{"compound": "BeZn2Se2Te", "space_group": "No. 156", "method": "HSE06", "theoretical direct band gap [eV]": 2.366}
{"compound": "CsRbCd2P2", "space_group": "No. 164", "system": "cell parameters taken from CsKCd2P2", "method": "r²SCAN0", "theoretical direct band gap [eV]": 2.017}
{"compound": "BaGeS2", "space_group": "No. 6", "method": "DD-PBE0+SOC", "theoretical direct band gap [eV]": 1.740}
{"compound": "ScInO2", "space_group": "P63/mmc", "method": "HSE06", "theoretical direct band gap [eV]": 0.948, "harmonic average of the effective mass of holes over crystal directions [mₑ]": 0.249}
{"compound": "AlBN2", "space_group": "No. 26", "system": "(100) plane strained biaxially by -3.6%", "method": "LDA", "theoretical direct band gap [eV]": 4.349}
{"compound": "InAlSb2", "space_group": "No. 115", "system": "(001) plane strained biaxially by +1.6%", "method": "HSE06", "theoretical direct band gap [eV]": 1.028, "strain-induced change in total energy [meV per atom]": 3.820, "half-trace of the in-plane stress tensor (compression negative) [GPa]": 1.173}
{"compound": "InGaAl2N4", "space_group": "No. 166", "system": "(0001) plane strained biaxially by +1%", "method": "vdW-DF3-opt1", "theoretical direct band gap [eV]": 2.230}
{"compound": "Mg3N2", "space_group": "No. 194", "method": "HSE06", "theoretical direct band gap [eV]": 2.519, "observed": "Mg3N2 (Ia-3): band gap = 2.8 eV"}
{"compound": "BaPb2V6O18", "space_group": "No. 5", "method": "AM05", "theoretical direct band gap [eV]": 2.754}
{"compound": "Ga6N5P", "space_group": "No. 157", "method": "r²SCAN", "theoretical direct band gap [eV]": 1.768}
{"compound": "Ga5PAs2Sb2", "space_group": "No. 44", "method": "LDA", "remark": "doubtful: the gap is so narrow that the bands may be crossed or inverted", "theoretical direct band gap [eV]": 0.018}
{"compound": "Li2MgZnSb2", "space_group": "No. 115", "method": "HSE06", "theoretical direct band gap [eV]": 1.527}